Computed values

| formula | space group | system | functional | remark | calculated minimum direct band gap [eV] | experiment |
|---|---|---|---|---|---|---|
| ordered In₀.₅Ga₀.₅N | P3m1, No. 156 | -1% uniaxial strain along [0001] | GW (G₀W₀@PBEsol) | - | 1.138 | In0.5Ga0.5N (alloy, wurtzite, P63mc): band gap = 1.75 eV (film, 295 K, optical absorption) |
| ordered CsAcSe₀.₅S₁.₅ | Pm, No. 6 | +1.6% uniaxial strain along [100] | HSE | - | 3.424 | - |
| KBe₄As₃ | P4/mmm, No. 123 | - | GW (G₀W₀@HSE06) | - | 1.766 | - |
| CsRbHOCl | P1, No. 1 | - | evGW0@r²SCAN | - | 6.099 | - |
| cubic calcium zirconium trioxide | Pm3̄m, No. 221 | - | r²SCAN50 | - | 8.914 | - |
| FeSi-type ruthenium monosilicide | - | - | r²SCAN | - | 0.414 | band gap = 0.26 eV (electrical transport) |
| Ga2NAs | P-4m2 | +4.5% shear strain between [110] and [001] | r²SCAN | doubtful: the gap is so narrow that the bands may be crossed or inverted | 0.144 | - |
| BaSI | Immm | - | PBEsol+D3 | - | 2.167 | - |